Calculated properties

tetragonal Ti₃WCu₂ (P4/mmm, tetragonal) was studied in DFT-r2SCAN, where its formation energy equals -0.04 eV per atom.

Within r²SCAN+SOC, ZrGe3 (Cmcm) (remark: doubtful: it includes the strain energy of another functional's geometry) is found to have a formation energy of -0.37 eV per atom.

orthorhombic MoSeTe (Pnnm, orthorhombic) was studied in r²SCAN+D3(BJ), where its formation energy equals -0.52 eV per atom.

V2MoB4 (Immm) was studied in DFT-r2SCAN, where its formation energy equals -0.71 eV per atom.

Within BLYP, hexagonal Ti₂PtAl₃ (P6₃/mmc, hexagonal) (remark: doubtful) is found to have a formation energy of -0.68 eV per atom.

Within MS-PBEl, tetragonal Rh₅Al (P4/mmm, tetragonal) (remark: doubtful: it includes the strain energy of another functional's geometry) is found to have a formation energy of -0.30 eV per atom.

tetragonal TaTiW₂Mo₂ (I4/mmm, tetragonal) was studied in DFT-r2SCAN, where its formation energy equals -0.12 eV per atom.

Within DFT-PBEsol, ReCr2O6 (P42/mnm) is found to have a formation energy of -1.84 eV per atom.

Within optPBE-vdW, HfSn2S3Se3 (R3) (remark: doubtful: it includes the strain energy of another functional's geometry) is found to have a formation energy of -0.72 eV per atom.

rhombohedral BaCa₂Mg₉ (R-3m, rhombohedral) was studied in DFT-PBEsol, where its formation energy equals -0.10 eV per atom.

monoclinic CaBiTe₂Br (C2/m, monoclinic) was studied in r²SCAN+D3(BJ) (remark: doubtful: it includes the strain energy of another functional's geometry), where its formation energy equals -1.18 eV per atom.

orthorhombic SrAu₃Sn₃ (Pmmn, orthorhombic) was studied in SOGGA (remark: doubtful: it includes the strain energy of another functional's geometry), where its formation energy equals -0.47 eV per atom.

Within DFT-r2SCAN, tetragonal YScZnIn (P4₂/mmc, tetragonal) is found to have a formation energy of -0.46 eV per atom.

Within LAK, monoclinic ZrS₃ (P2₁/m, monoclinic) (remark: doubtful: it includes the strain energy of another functional's geometry) is found to have a formation energy of -1.44 eV per atom. As measured, it has a formation enthalpy of -619.8 kJ/mol (powder, assessed value from Chemical Thermodynamics of Zirconium).

Within DFT-HSE06, orthorhombic LaCoGe₂ (Cmcm, orthorhombic) (remark: doubtful: it includes the strain energy of another functional's geometry) is found to have a formation energy of -0.59 eV per atom.

Within DFT (LDA), trigonal Au₂Ag₇ (P-31m, trigonal) (remark: doubtful: it includes the strain energy of another functional's geometry) is found to have a formation energy of 0.00 eV per atom.